Calculated properties

Crystal; Space group; Case; Theory; Remark; Result; measured
alpha-Ir₂NdSi₂; -; -; r²SCAN; 4f moments left out; net magnetic moment μ 0.00 μ_B/atom; -
ScZrPt; P4/nmm; -; r²SCAN; -; "ρ 8.19 g/cc; cohesive energy 5.93 eV/atom; DOS at the Fermi level 0.811 per eV per atom"; -
NpPd₅Al₂ intermetallic; I4/mmm, tetragonal; -; r²SCAN; -; calculated electronic band gap 0.00 eV; band gap = 0 eV (ZrNi2Al5 type, a metal, no gap)
niobium copper tin silicide (Nb₄CuSn₂Si); I4/mcm, tetragonal; -; r²SCAN; -; formation energy -0.38 eV/atom; -
barium aluminum silicide (BaAl₂Si₂); I4/mmm, tetragonal; (001) face; r²SCAN; -; surface energy γ 0.57 J m⁻²; -
BaCu2S2; I4/mmm; -; r²SCAN; -; calculated direct gap E_g^dir 0.74 eV; BaCu2S2 (α, Pnma): band gap = 2.3 eV
SnWO4; P213; -; HSE06; -; calculated direct gap E_g^dir 4.74 eV; band gap = 2.6 eV (β, cubic)
CeBe2N2; I4/mmm; -; r²SCAN; -; "ρ 6.29 g/cc; ΔE vs. competing phases 154 meV per atom; cohesive energy 5.38 eV/atom; DOS at the Fermi level 0.38 per eV per atom"; -
LuRu intermetallic; Pm3̄m, cubic; -; r2SCAN+rVV10; -; net magnetic moment μ 0.00 μ_B/atom; -
HfRe intermetallic; Pm3̄m, cubic; -; PBE; -; V/N 17.6 Å³/atom; -
beryllium telluride; F4̄3m, cubic; hydrogen interstitial (Hᵢ); r2SCAN, against HSE06's band edges; -; "defect donor level below the conduction band edge 1.76 eV; acceptor level of interstitial hydrogen above the valence-band maximum 0.94 eV; min(E_T − E_V, E_C − E_T) for the deepest defect level 0.94 eV"; -
lithium calcium zinc phosphide (Li₃Ca₃Zn₂P₂); R3m, rhombohedral; -; PBE; -; net magnetic moment μ 0.00 μ_B/atom; -
barium lead gallium fluoride (BaPbGaF₇); C2/m, monoclinic; -; r²SCAN; -; "ρ 5.65 g/cc; cohesive energy 4.57 eV/atom"; -
sodium iridium sulfide (NaIrS₂); R3̄m, rhombohedral; -; r²SCAN; -; formation energy -0.85 eV/atom; -
WC-type molybdenum mononitride; P6̄m2, hexagonal; -; r2SCAN+rVV10; -; V/N 10.0 Å³/atom; MoN (P63mc): volume = 10.01 Å³/atom (diffraction)
TlCl3; R-3c; -; r2SCAN+rVV10; -; calculated electronic band gap 1.30 eV; -
Ba₃Pb₅ intermetallic; Cmcm, orthorhombic; -; PBE; -; formation energy -0.52 eV/atom; -
CdTe with 50% ZnTe, doped with 10^18 cm⁻³ P, grown at 650 °C with anion share 0.8 and 10^−1 bar of hydrogen, annealed at 400 °C; -; -; VASP (PBEsol); an upper limit; log10 of the compensating charge density in e/cm³ 12; -
TaSiSb; P4/nmm, tetragonal; compare: mixture; RPBE; -; RPBE band gap 0.00 eV; -
thallium periodate; I4₁/a, tetragonal; -; HSE06; -; calculated electronic band gap 2.89 eV; -
ThCuAu₂ intermetallic; Pmmn, orthorhombic; -; r²SCAN; -; "ρ 13.82 g/cc; ΔE vs. competing phases 82 meV per atom; cohesive energy 4.67 eV/atom; DOS at the Fermi level 0.49 per eV per atom"; -
BaYBi intermetallic; I4/mmm, tetragonal; -; PBE; -; "max. atomic moment 0.32 μ_B; μ_0M 0.08 T; spin polarization ratio at the Fermi energy (absolute value) 52 %; E(lowest non-FM order) − E(FM) 9 meV per magnetic atom"; -
cerium thorium nitride (CeThN₂); R3̄m, rhombohedral; (101̄4) face; PBE; -; surface energy γ 1.03 J m⁻²; -
AcPt2Pb2; I4/mmm; -; PBE; -; formation energy -0.56 eV/atom; -